First-principles data

Q: What does r²SCAN with spin–orbit coupling give for electrons in NH4LiBeF4 (Pna21)?
A: The Seebeck coefficient at 900 K (doping 1e+18 per cm³) is -581 μV/K, the Seebeck coefficient at 900 K (doping 1e+19 per cm³) is -384 μV/K and the Seebeck coefficient at 900 K (doping 1e+20 per cm³) is -196 μV/K.

Q: What does r²SCAN+U give for Mg₃FeO₄ (P2₁/m)?
A: The vibrational free energy (50 K) is 69 meV/atom, the vibrational free energy (100 K) is 68 meV/atom, the vibrational free energy (200 K) is 63 meV/atom, the vibrational free energy (298 K) is 50 meV/atom, the vibrational free energy (600 K) is -24 meV/atom and the vibrational free energy (1000 K) is -178 meV/atom.

Q: What does r²SCAN give for AuInO₂ (R3̄m) (600 K)?
A: The lattice thermal conductivity is 10 W/(m K), the isotopically pure lattice thermal conductivity is 10 W/(m K), the lattice thermal conductivity in 100 nm grains is 7.0 W/(m K), the lattice thermal diffusivity is 3.9 mm²/s, the isochoric heat capacity is 2.65 MJ/(m³ K) and the heat capacity weighted anharmonic linewidth percent of frequency is 2.7.

Q: What does r²SCAN give for Na4BeAlSi4O12Cl (I-4) (at 600 K)?
A: The frequency below which heat is carried in 100 nm grains (50%) is 64 cm-1 and the frequency below which heat is carried in 100 nm grains (90%) is 484 cm-1.

Q: What does r²SCAN+rVV10 give for Ag2MnP2S6 (C2/c)?
A: The rms displacement along one axis at 0 K (Ag) is 0.057 Å, the rms displacement along one axis at 0 K (Mn) is 0.052 Å, the rms displacement along one axis at 0 K (P) is 0.047 Å and the rms displacement along one axis at 0 K (S) is 0.054 Å.

Q: What does r²SCAN give for Ga₄As₃P (P4̄3m)?
A: The mean linear thermal expansion (100 K) is 2.6 ppm/K, the mean linear thermal expansion (200 K) is 5.4 ppm/K, the mean linear thermal expansion (300 K) is 6.3 ppm/K, the mean linear thermal expansion (400 K) is 6.6 ppm/K, the mean linear thermal expansion (500 K) is 6.8 ppm/K and the mean linear thermal expansion (700 K) is 7.0 ppm/K.

Q: What does r²SCAN give for Ho₂RhSi₃ (P6₃/mmc)?
A: The electron phonon coupling lambda is 0.25, the three lowest branches share of lambda is 5 %, the superconducting temperature without 4f moments is 0.00 K, the superconducting temperature anisotropic without 4f moments is 0.00 K, the Sommerfeld coefficient with phonon enhancement is 4.1 mJ/(K² mol of formula units) and the states of both spins at Fermi level is 0.23 per eV per atom.

Task: estimate the r²SCAN+U result for Ni₉O₁₀ (P1̄).
Answer: rms displacement at 298 K (Ni, a) 0.060 Å, rms displacement at 298 K (Ni, b) 0.059 Å, rms displacement at 298 K (Ni, c) 0.062 Å, rms displacement at 298 K (O, a) 0.068 Å, rms displacement at 298 K (O, b) 0.067 Å and rms displacement at 298 K (O, c) 0.071 Å

Q: What does r²SCAN give for W₃Mo (P4/mmm) (remark: without LO-TO splitting)?
A: The highest zone-center phonon is 250 cm-1.

Task: estimate the r²SCAN result for Cu2InGaS4 (I-4) (remark: signs depend on the cell's orientation).
Answer: Pockels coefficient (r41) 1.70 pm/V, Pockels coefficient (r63) 1.64 pm/V, Pockels coefficient (r51) 1.33 pm/V and Pockels coefficient (r13) 1.24 pm/V

Task: estimate the r²SCAN result for Ag7ZnF12 (R-3) (remark: without LO-TO splitting).
Answer: highest zone-center phonon 400 cm-1

Task: estimate the r²SCAN result for crawfordite (Na₃Sr(CO₃)(PO₄)) (remark: signs depend on the cell's orientation).
Answer: piezoelectric stress coefficient (e14) 0.06 C/m², piezoelectric stress coefficient (e16) 0.22 C/m², piezoelectric stress coefficient (e21) 0.07 C/m², piezoelectric stress coefficient (e22) -0.05 C/m², piezoelectric stress coefficient (e23) 0.51 C/m² and piezoelectric stress coefficient (e25) 0.44 C/m²

Q: What does r²SCAN+rVV10 give for BaAg2SnSe3S (P1)?
A: The mean on site force constant (Ag) is 56 N/m, the mean on site force constant (Ba) is 53 N/m, the mean on site force constant (Sn) is 208 N/m, the mean on site force constant (Se) is 103 N/m and the mean on site force constant (S) is 104 N/m.

Task: estimate the r²SCAN result for Ba₂YNbO₆ (I4/m).
Answer: highest mode slope 6.3 cm-1/GPa, highest mode Gruneisen parameter 1.14, least Gruneisen parameter of modes from 50 cm-1 0.4 and bulk modulus 143 GPa

Task: estimate the r²SCAN result for HoCoC₂ (Amm2).
Answer: highest phonon energy 160 meV

Experiment gives PbTiO3 (P4mm) a volume of 12.68 Å³/atom (298 K, diffraction).
Q: What does r²SCAN give for cubic PbTiO3 (Pm-3m)?
A: The volume is 12.2 Å³/atom.

Task: estimate the r²SCAN with spin–orbit coupling result for p-type transport in Mg₃TeO₆ (R3̄) (remark: The holes are so heavy that they may hop rather than move in bands, which the calculation assumes).
Answer: Seebeck coefficient at 900 K (doping 1e+18 per cm³) 849 μV/K, Seebeck coefficient at 900 K (doping 1e+19 per cm³) 651 μV/K, Seebeck coefficient at 900 K (doping 1e+20 per cm³) 452 μV/K and Seebeck coefficient at 900 K (doping 1e+21 per cm³) 253 μV/K

Q: What does r²SCAN give for Ti4ON3 (Pm-3m)?
A: The volume is 9.5 Å³/atom.

Q: What does HSE06 with spin–orbit coupling give for Sr₃GaP₃ (Cmce)?
A: The undoped conductivity over relaxation time (a, 900 K) is 0.00076 ×10¹⁸ per Ω m s, the undoped conductivity over relaxation time (b, 900 K) is 0.0012 ×10¹⁸ per Ω m s and the undoped conductivity over relaxation time (c, 900 K) is 0.0014 ×10¹⁸ per Ω m s.

Task: estimate the r²SCAN result for Ba2(BO3)Br (P-3m1).
Answer: electronic permittivity 3.08, ionic permittivity 5.72, refractive index 1.75, birefringence 0.043, reflectance below the gap 0.075 and electronic polarisability 14.3 Å³ per formula unit

Task: estimate the r²SCAN+rVV10 and r²SCAN result for CdInPS (R3m).
Answer: strongest Raman line 319 cm-1, strongest Raman line percent of area 30, strongest Raman line efficiency 330 ×10⁻⁹ per cm per sr, total Raman efficiency 1100 ×10⁻⁹ per cm per sr and mean electronic permittivity 7.39

Task: estimate the r²SCAN result for Nb₃Te₂ (I4/mmm).
Answer: electron phonon coupling lambda 0.51, three lowest branches share of lambda 27 %, superconducting temperature 1.1 K, superconducting temperature anisotropic 1.5 K, superconducting temperature by McMillan's formula 1.3 K and superconducting temperature by Allen and Dynes formula 1.4 K

Task: estimate the r²SCAN result for Cd₂OS (I4̄2d).
Answer: static dielectric constant 10.9

Task: estimate the r²SCAN with spin–orbit coupling result for electrons in Bi3ScSe6 (P21/m) (remark: The undoped crystal's own electrons and holes change the coefficient by 10 μV/K or more up to 10¹⁹ per cm³ at 600 K and up to 10¹⁹ at 900 K, and the second set's often at heavier doping and lower temperature too. Those values hang on the gap, and on giving electrons and holes the same relaxation time. r2SCAN usually makes a gap too narrow. HSE06 gives these bands a gap of 0.56 eV).
Answer: highest power factor over relaxation time (300 K) 6.9 ×10¹⁰ W/(m K² s), highest power factor over relaxation time (600 K) 11 ×10¹⁰ W/(m K² s) and highest power factor over relaxation time (900 K) 12 ×10¹⁰ W/(m K² s)